DFT results

When B2 CoAl (space group Pm3̄m) (under uniaxial strain of +0.75% in the [110] direction) is calculated with GGA-PBE (remark: without LO-TO splitting), the highest zone-center phonon is 335 cm⁻¹. When C1 Hf1 N1 Ti1 (space group P3m1) is calculated with PET-MAD-S 1.6 (machine-learned potential) (remark: without LO-TO splitting), the highest zone-center phonon is 727 cm⁻¹. We ran PET-OMAD-S (machine-learned potential) on O2 Rh1 (space group P4₂/mnm) (remark: without LO-TO splitting) and found that its highest zone-center phonon is 729 cm⁻¹. When rock-salt ZrC (space group Fm3̄m) (+3% biaxial (001) strain at constant perpendicular cell length) is calculated with LDA (remark: without LO-TO splitting), the highest zone-center phonon is 455 cm⁻¹. In the lab, unstrained ZrC (Fm-3m) shows a zone-centre TO phonon of 434 cm⁻¹ (zone-centre optical mode, TO and LO not distinguished). When rock-salt KBr (space group Fm-3m) (at 1.5 GPa) is calculated with GGA-PBEsol (remark: without LO-TO splitting), the highest zone-center phonon is 134 cm⁻¹. Experimentally, KBr (Fm-3m) has a highest zone-centre phonon of 115 cm⁻¹ (film, far-infrared transmission). We ran MACE-MPA-0 (machine-learned potential) on Al1 Ru2 Ta1 (space group P4/mmm) (remark: without LO-TO splitting) and found that its highest zone-center phonon is 352 cm⁻¹. We ran PET-OMAD-S (machine-learned potential) on Al2 Ga1 In1 N4 (space group P4̄2m) (remark: without LO-TO splitting) and found that its highest zone-center phonon is 668 cm⁻¹. When Ta1 W2 (space group I4/mmm) is calculated with GGA-PBEsol (remark: without LO-TO splitting), the highest zone-center phonon is 210 cm⁻¹. We ran MACE-MPA-0 (machine-learned potential) on TiTaRu2 (space group P4/mmm) (remark: without LO-TO splitting) and found that its highest zone-center phonon is 269 cm⁻¹. When HfZr2C3 (space group I4/mmm) is calculated with PET-OMAD-S (machine-learned potential) (remark: without LO-TO splitting), the highest zone-center phonon is 598 cm⁻¹. When rock-salt TiC (+1.6% biaxial (110) strain at constant perpendicular cell length) is calculated with MEAM (force field) (remark: without LO-TO splitting), the highest zone-center phonon is 705 cm⁻¹. When C1 N2 Ta2 W1 (space group P3m1) is calculated with r²SCAN (remark: without LO-TO splitting), the highest zone-center phonon is 722 cm⁻¹. When Cu1 Ir1 (space group P6̄m2) is calculated with vdW-DF-cx (remark: without LO-TO splitting), the highest zone-center phonon is 246 cm⁻¹. We ran GGA-PBEsol on Ga1 N1 (external pressure of 12 GPa) (remark: without LO-TO splitting) and found that its highest zone-center phonon is 729 cm⁻¹. Experimentally, Ga1 N1 (P63mc) at ambient pressure has a highest zone-centre phonon of 692 cm⁻¹ (300 K, inelastic x-ray scattering). When Al1 B1 P2 (space group R3m) is calculated with PET-MAD-S 1.6 (machine-learned potential) (remark: without LO-TO splitting), the highest zone-center phonon is 712 cm⁻¹. When TaWMo2 (space group Fm-3m) is calculated with EAM (force field) (remark: without LO-TO splitting), the highest zone-center phonon is 241 cm⁻¹. We ran GGA-PBEsol on Cd1 Te1 (under uniaxial strain of -1% in the [111] direction) (remark: without LO-TO splitting) and found that its highest zone-center phonon is 143 cm⁻¹. Measurements on unstrained Cd1 Te1 (F-43m) find a highest zone-centre phonon of 141 cm⁻¹ (Raman scattering). When rock-salt NbC (space group Fm3̄m) is calculated with GGA-PBE (remark: without LO-TO splitting), the highest zone-center phonon is 518 cm⁻¹. Experiment gives it a zone-centre TO phonon of 17 THz (zone-centre optical mode, TO and LO not distinguished). We ran GGA-PBEsol on CaC₂-I (space group I4/mmm) (remark: without LO-TO splitting) and found that its highest zone-center phonon is 1862 cm⁻¹. Experimentally, it has a highest zone-centre phonon of 1864 cm⁻¹ (powder, Raman at room temperature). When C2 Hf1 Si1 (space group R3m) is calculated with GGA-PBEsol (remark: without LO-TO splitting), the highest zone-center phonon is 782 cm⁻¹. When B1 Ga1 P2 (space group P3m1) is calculated with r²SCAN (remark: without LO-TO splitting), the highest zone-center phonon is 713 cm⁻¹. We ran GGA-PBEsol on zinc-blende AlP (-1.5% (001) biaxial strain) (remark: without LO-TO splitting) and found that its highest zone-center phonon is 447 cm⁻¹. Measurements on unstrained AlP (F-43m) find a zone-centre TO phonon of 13.2 THz. We ran GGA-PBEsol on zinc-blende InP (space group F-43m) (remark: without LO-TO splitting) and found that its highest zone-center phonon is 296 cm⁻¹. In experiments on it, the highest zone-centre phonon is 302 cm⁻¹ (zinc blende, confocal micro-Raman). We ran GFN1-xTB (tight binding) on ordered Si₀.₅Ge₀.₂₅Sn₀.₂₅ (space group Pmm2) (+0.75% (001) biaxial strain) (remark: without LO-TO splitting) and found that its highest zone-center phonon is 452 cm⁻¹.